Simulation summary

HSE run on TaCoNiAl [F-43m], 1 + 1 superlattice finished: volume = 13 Å³/atom
EAM (force field) run on W₈CoNi [P4/m], 1/1 SL finished: volume = 15 Å³/atom
WC run on BaCa₂Mg [P4mm] finished: volume = 38 Å³/atom
HSE run on Cu₃FeSe₄ [P-43m] finished: volume = 22 Å³/atom
PET-OMat-S (machine-learned potential) run on TiNb4In [Amm2] finished: volume = 19 Å³/atom
GGA-PBEsol run on MnFeW2P4 [P-6m2], 2 + 2 superlattice finished: volume = 13 Å³/atom
PET-MAD-S 1.6 (machine-learned potential) run on CdCN₂ [R-3m] finished: volume = 13 Å³/atom [experimental value: volume 13.10 Å³/atom (diffraction)]
PET-OMat-S (machine-learned potential) run on RbCuC₂ [P4₂/mmc] finished: volume = 26 Å³/atom [experimental value: volume 25.13 Å³/atom (diffraction)]
PET-MAD-S 1.6 (machine-learned potential) run on MgHf₂C [R-3m] finished: volume = 18 Å³/atom
GGA-PBEsol run on Zn₂Cd₂SSeTe₂ [P-4], 2/2 SL finished: volume = 27 Å³/atom
GGA-PBEsol run on MnPd₂Si [Cmcm] finished: volume = 14 Å³/atom
AM05 run on AgInSe2 [R-3m] finished: volume = 22 Å³/atom [experimental value: AgInSe2 (I-42d): volume 27.27 Å³/atom (diffraction)]
r²SCAN run on Ti₄GeC₂P [P-6m2] finished: volume = 13 Å³/atom
GGA-PBEsol run on ScCu₂Ga₃ [P6/mmm] finished: volume = 15 Å³/atom
PET-OMat-S (machine-learned potential) run on MnAsTe₂ [R-3m], 1/1 SL finished: volume = 25 Å³/atom
HSE run on FrKAg₂Te₂ [P-3m1] finished: volume = 36 Å³/atom
SevenNet-0 (machine-learned potential) run on ScAlTe₃ [Imm2], 1/1 SL finished: volume = 40 Å³/atom
PET-OMAD-S (machine-learned potential) run on Cs2Zn2AsP [P-6m2], 1 + 1 superlattice finished: volume = 29 Å³/atom
GGA-PBEsol run on Mo₂Fe₃Co₂Ni₃ [Pc], 2/2 SL finished: volume = 11 Å³/atom
r²SCAN run on ZnSiPSb [Cc] finished: volume = 23 Å³/atom
GGA-PBEsol run on CrMoP₂ [P-6m2], 2/2 SL finished: volume = 13 Å³/atom
PET-MAD-S 1.6 (machine-learned potential) run on CaCdGa₃ [I-4m2] finished: volume = 21 Å³/atom
GGA-PBEsol run on Ti₃Nb₃Si₂ [P2₁/m], 2/2 SL finished: volume = 16 Å³/atom
GGA-PBEsol run on orthorhombic perovskite BaTiO₃ finished: volume = 13 Å³/atom [experimental value: volume 12.87 Å³/atom (diffraction)]